With PET-OMat-S (machine-learned potential), we obtain for the cesium palladium hydride Cs₂PdH₂ (space group I4/mmm, no. 139) a volume of 28.2 Å^3/atom. Calculations on GeTe₂ (space group P6₃mc, no. 186) with r²SCAN (remark: doubtful) yield a density of electronic states g(E) within roughly 0.2 eV on either side of the Fermi level of 0.586 states/eV per atom. Calculations on YInAl2N4 (space group I-4) (+3% biaxial strain in the (001) plane) with GGA-PBEsol yield a frequency of the lowest Γ-point optical mode (negative values denote imaginary frequencies) of 169.0 cm^-1. Calculations on the yttrium scandium indium nitride YSc₄InN₆ (space group P3m1, no. 156) with TASK yield an orientationally averaged effective hole mass (harmonic average) of 0.588 m_0. Calculations on CsIF₆ (space group R-3, no. 148) with PBEsol+D3(BJ) yield a calculated band gap of 4.08 eV. With GGA-PBEsol, we obtain for orthorhombic Cu₂GeSe₃ (under biaxial strain of -0.5% in the (010) plane) a volume of 21.0 Å^3/atom. Measurements on unstrained Cu2GeSe3 (Cc) find a volume of 21.48 Å³/atom (293 K, diffraction). With r2SCAN+rVV10, we obtain for MoHfS₃Te (space group P3m1, no. 156) (under biaxial strain of +0.8% in the (0001) plane) (remark: without LO-TO splitting) a top zone-centre optical mode of 387 cm^-1. Calculations on the chromium tin germanide Cr₂SnGe₃ (space group Amm2, no. 38) with HSE yield a polycrystalline shear modulus in the Voigt-Reuss-Hill approximation of 106.3 GPa, a Hill Young's modulus E_H of 257.4 GPa, a highest zone-center phonon frequency of the computed cell of 312.6 cm^-1, a ΔH_mix relative to CrSn₂ (I4/mmm) and CrGe₂ (I4/mmm) of 59.59 meV per atom, an isotropic Poisson ratio (VRH) of 0.211 and a v_L (polycrystal) of 5.906 km s⁻¹. With GGA-PBEsol, we obtain for the Ti-Ag-Al compound Ti₂AgAl₃ (space group Cmmm, no. 65) a density of electronic states g(E) within roughly 0.2 eV on either side of the Fermi level of 0.494 states/eV per atom, a polycrystalline shear modulus in the Voigt-Reuss-Hill approximation of 68.27 GPa, a Hill Young's modulus E_H of 172.0 GPa, an isotropic Poisson ratio (VRH) of 0.260, a v_L (polycrystal) of 6.496 km s⁻¹ and an isotropic aggregate V_S of 3.700 km s⁻¹. Calculations on the iron copper sulfide FeCu₄S₄ (space group I-42m, no. 121) with r²SCAN (remark: without LO-TO splitting) yield a top zone-centre optical mode of 371 cm^-1. Calculations on the hafnium copper arsenide Hf₂CuAs₄ (space group P-4m2, no. 115) with GGA-PBEsol yield a frequency of the lowest Γ-point optical mode (negative values denote imaginary frequencies) of 66.18 cm^-1, a phonon contribution to the basal-plane electrical resistivity at 300 K of 10.11 uOhm cm, a 300 K lattice-scattering resistivity along c of 59.33 uOhm cm, an electron-phonon coupling strength λ of 0.256 and an electron mean free path (EMFP) at 300 K of 14.72 nm. Calculations on Pb4SeTe3 (space group P4/mmm) with HISS yield a calculated band gap of 0.82 eV. With HISS, we obtain for SnMg₂SiAs₄ (space group I-4, no. 82) a calculated min. direct gap of 2.320 eV and an orientationally averaged effective hole mass (harmonic average) of 0.320 m_0. Calculations on YIrZn (space group Cmcm) with HSE yield a density of electronic states g(E) within roughly 0.2 eV on either side of the Fermi level of 0.397 states/eV per atom. With HSE06+D3(BJ), we obtain for TiZr₃P₂Te₄ (space group Pm, no. 6) an E_form of -1.26 eV per atom. Calculations on Cu2ZnSnS4 (space group I-4) (-1.2% biaxial strain in the (001) plane) with r2SCAN+rVV10+SOC yield a calculated band gap of 0.48 eV. With SevenNet-l3i5 (machine-learned potential), we obtain for Mg2Hg4Se5S (space group Cm) (-0.75% biaxial strain in the (100) plane) a frequency of the lowest Γ-point optical mode (negative values denote imaginary frequencies) of 23.86 cm^-1. Calculations on Rh (space group P6₃/mmc, no. 194) with GGA-PBEsol yield a resistivity ρ at 300 K of 7.2 uOhm cm. In experiments on Rh (Fm-3m), the resistivity is 4.51 μΩ cm (annealed). With HSE, we obtain for ZnCd₃Te₃S (space group Pmm2, no. 25) (+1% uniaxial deformation along [001]) a calculated band gap of 1.21 eV. Calculations on Mg2SiGeSb4 (space group I-4) with LDA yield a v_L (polycrystal) of 4.080 km s⁻¹, an isotropic aggregate V_S of 2.084 km s⁻¹ and a Θ_D (elastic) of 223.4 K. With r²SCAN, we obtain for the lead tin sulfide Pb₃Sn₂S₅ (space group Immm, no. 71) a lattice constant a of 4.178 Å, a b of 5.917 Å, a length of lattice vector c of 20.91 Å, a density ρ of 6.549 g cm⁻³ and a mean NN distance of 2.927 Å. Calculations on Rh3Cu2In (space group P4/mmm) with GGA-PBEsol yield a ħω_p,c of 4.705 eV, a direction-averaged resistivity scaling figure of merit (ρ_0λ) of 9.111 10⁻¹⁶ Ω m², a basal-plane ρλ of 8.677 10⁻¹⁶ Ω m², a c-axis resistivity scaling figure of merit (ρ_0λ) of 10.12 10⁻¹⁶ Ω m² and an isotropic Poisson ratio (VRH) of 0.350. With HSE, we obtain for the vanadium titanium tungsten silicide VTiWSi₆ (space group P2, no. 3) (using the ZrTiWSi₆ cell parameters) a calculated band gap of 0.00 eV. Calculations on the cadmium mercury zinc selenide Cd₃HgZn₂Se₆ (space group Cm, no. 8) with PET-OMAD-S (machine-learned potential) yield an isotropic aggregate V_S of 1.725 km s⁻¹ and a Θ_D (elastic) of 194.2 K. Calculations on CsH₂SI (space group Pmma, no. 51) (using the RbH₂SI cell parameters) with r²SCAN yield a frequency of the lowest Γ-point optical mode (negative values denote imaginary frequencies) of -28.09 cm^-1, a mean high-frequency relative permittivity of 2.648 and a static refractive index n(0) averaged over directions of 1.627. With r²SCAN, we obtain for NaLi3Te2 (space group P-4m2) (remark: doubtful) an electron effective mass m* of 0.39 m_0. Calculations on the mercury molybdenum oxide HgMoO₄ (space group C2/c, no. 15) (under biaxial strain of +2.4% in the (100) plane) with DD-RSH-CAM yield a calculated min. direct gap of 4.930 eV. With HSE, we obtain for the titanium oxide TiO₂ (space group Pna2₁, no. 33) (+2% [010] uniaxial strain, lateral dimensions fixed) a calculated min. direct gap of 4.848 eV. In the lab, unstrained TiO2 (anatase, I41/amd) shows a smallest direct gap of 3.5 eV. With EAM (force field), we obtain for Heusler AlCo₂Ti (space group Fm-3m, no. 225) (+2% uniaxial deformation along [110]) (remark: doubtful; without LO-TO splitting) a top zone-centre optical mode of 289 cm^-1. Calculations on the Be-Hf compound Be₅Hf (space group P6/mmm, no. 191) with PET-OMAD-S (machine-learned potential) yield a bulk elastic modulus of 118 GPa. Calculations on the potassium lithium indium selenide KLiIn₂Se₄ (space group I-4, no. 82) with DD-r2SCANH yield a calculated min. direct gap of 2.955 eV. With HSE, we obtain for Zn₆Cd₂S₅Se₃ (space group P3m1, no. 156) a calculated min. direct gap of 1.853 eV and an orientationally averaged effective hole mass (harmonic average) of 0.463 m_0.